Calculated properties

Crystal  Space group  Case  expt.  Method  Result
Ga₂PSb  P3m1  Si at the Ga position (Si_{Ga}) (next to 3 P and 1 Sb), 1-in-18 replacement  -  r²SCAN  lattice constant a 4.098 Å; lattice constant c 6.719 Å; mean distance from the doped site to its 4 nearest neighbours 2.444 Å; change in volume per atom 0.218 %
AlBN2  P3m1  -  -  GGA-PBE  lattice constant a 2.871 Å; lattice constant c 4.688 Å; density 3.265 g/cm³; mean distance to the nearest neighbour 1.649 Å; shortest distance between two atoms 1.522 Å
Si₃GeO₈  Cmmm  Bi at the Si position (Bi_{Si}) (site 2 of 2), 1-in-6 replacement  -  r²SCAN  lattice constant a 6.046 Å; lattice constant b 7.382 Å; lattice constant c 5.379 Å; mean distance from the doped site to its 6 nearest neighbours 2.283 Å; change in volume per atom 22.48 %
Cs₂FI  P4/mbm  -  -  GGA-PBEsol  lattice constant a 8.704 Å; lattice constant c 4.141 Å; density 4.358 g/cm³; mean distance to the nearest neighbour 3.101 Å; mean distance from I to its 14 nearest neighbours 4.051 Å
TaWS₂Se₂  P3m1  -  -  PBE+D3(BJ)  lattice constant a 3.286 Å; lattice constant c 24.79 Å
2H-CuInO₂  P6₃/mmc  -  -  GGA-PBE  lattice constant a 3.344 Å; lattice constant c 11.65 Å
Pt₂Ni₆GeSi₃  Pm  -  -  GGA-PBEsol  lattice constant a 5.319 Å; lattice constant b 3.739 Å; lattice constant c 7.180 Å
La2O2Se  P-3m1  -  a = 4.07, c = 7.124 Å (diffraction)  GGA-PBE  lattice constant a 4.098 Å; lattice constant c 7.183 Å